Computed values

Al2NP in Pmm2 | r2SCAN meta-GGA | volumetric mass density: 2.798 g/cm³ | mean nearest-neighbor separation: 2.040 angstrom | cell parameter a: 3.447 angstrom | lattice constant b: 10.89 angstrom | c lattice constant: 4.692 angstrom | average distance from the Al site to its first coordination shell: 2.082 angstrom
Zn2GeTe4 in I-42m | r2SCAN meta-GGA | heat of formation: -0.33 eV atom⁻¹
MgZn3S4 in No. 156 | BLYP | mean atomic volume: 21.9 A^3/atom
BiSb3P4O4 in P1 | rVV10 | mean atomic volume: 21.5 A^3/atom
MgMoRh2 in No. 123 | DFT-LDA | DOS near EF (about ±0.2 eV): 0.686 states/eV per atom
ScInCl4Br2 in No. 5 | MS0 (remark: doubtful: it includes the strain energy of another functional's geometry) | heat of formation: -1.65 eV atom⁻¹
YScSb in P4/nmm | r2SCAN meta-GGA | phonon-limited basal-plane resistivity at 300 K: 35.60 micro-ohm cm | phonon-limited electrical resistivity ρc at 300 K: 162.5 micro-ohm cm | λe-ph: 0.277 | mean free path of electrons at 300 K: 4.649 nm
Pb4CdSTe4 in R-3m, +2% uniaxial strain along [1-100] | HSE06 hybrid DFT | mean atomic volume: 31.7 A^3/atom
Mg2Zn3S4Se in I-4m2 | PET-MAD-S 1.6 (machine-learned potential) (remark: without LO-TO splitting) | ω_max(Γ): 396 cm^-1
SiC (silicon carbide) in No. 156 | Vashishta (force field) (remark: without LO-TO splitting) | ω_max(Γ): 1029 cm^-1; vs expt.: SiC (3C (zinc blende), F-43m): highest zone-centre phonon 797.5 cm⁻¹ (292 K, FTIR reflectance)
MgHgC4N4S4 in I-4 | evGW@r2SCAN | calculated minimum direct energy gap: 5.656 eV
Rb3LiI8 in No. 8 | DFT (PBEsol) | volumetric mass density: 3.925 g/cm³ | mean nearest-neighbor separation: 3.057 angstrom | cell parameter a: 20.91 angstrom | lattice constant b: 6.518 angstrom | c lattice constant: 8.467 angstrom | β (conventional cell): 110.4 °
WMoRhPt in Pmmm | DFT (PBEsol) (remark: without LO-TO splitting) | ω_max(Γ): 213 cm^-1
Au2PdSn in R3m | HSE06 hybrid DFT | heat of formation: -0.14 eV atom⁻¹
Cs2Ag2TiTe4 in No. 21 | HSE06 hybrid DFT | calculated band gap: 1.65 eV
In4GaP4As in No. 44 | HSE12s | calculated minimum direct energy gap: 1.270 eV
Mg2HgN2 in No. 12 | HSE06 hybrid DFT | average electron effective mass: 0.30 m_e
ScInW2O8 in No. 164 | DFT-LDA (remark: doubtful: the result may owe much to the strain of another method's geometry) | calculated band gap: 3.67 eV
CaPdCu4 in No. 216, using the CaPdAg4 cell parameters | r2SCAN meta-GGA | mean nearest-neighbor separation: 2.857 angstrom | mean distance d_avg of the 6 nearest atoms from the Cu site: 2.731 angstrom
BaHN in No. 107 | OFR2 | mean atomic volume: 16.8 A^3/atom
rock-salt indium monoselenide, under biaxial strain of +2.25% in the (001) plane, other dimensions fixed | HSE06 hybrid DFT (remark: without LO-TO splitting) | ω_max(Γ): 93 cm^-1; vs expt.: unstrained InSe (gamma (layered), R3m): highest zone-centre phonon 227 cm⁻¹ (Raman)
Ru4Al3Sn in No. 229 | PET-OMAD-S (machine-learned potential) | mean atomic volume: 14.0 A^3/atom
CdZn3Se4 in No. 160, under biaxial strain of +2.4% in the (11-20) plane, other dimensions fixed | HSE06 hybrid DFT | calculated band gap: 1.62 eV; vs expt.: CdZn3Se4 (alloy, F-43m): band gap 2.46 eV (film, 15 K, photoluminescence)
HfZrTi2S8 in P3m1 | DFT-LDA | mean atomic volume: 19.1 A^3/atom